Simulation summary

| Crystal | Space group | System | Method | Volume [Å³/atom] | lab value |
|---|---|---|---|---|---|
| FeCoPdNi | P2/m, no. 10 | - | GGA-PBEsol | 11.8 | - |
| Ag6ZnGa | P-6m2 | at 9 GPa | r²SCAN | 15.5 | - |
| BaCdMnZn2As2O2 | I4mm | - | r²SCAN | 17.8 | - |
| niobium oxide dibromide | C2/m, no. 12 | - | r²SCAN+D3(BJ) | 22.7 | - |
| BaTa2S6 | C2/m, no. 12 | +1% biaxial strain in the (100) plane | HSE | 27.3 | - |
| TiPt8 | I4/mmm, no. 139 | - | GFN1-xTB (tight binding) | 16.8 | volume 14.96 Å³/atom (diffraction) |
| NS2 | P4_2nm, no. 102 | at 8 GPa | rev-vdW-DF2 | 15.1 | - |
| C16H12O2 | P21/c | - | SevenNet-l3i5+D3(BJ) (machine-learned potential) | 9.3 | volume 9.68 Å³/atom (296 K, diffraction) |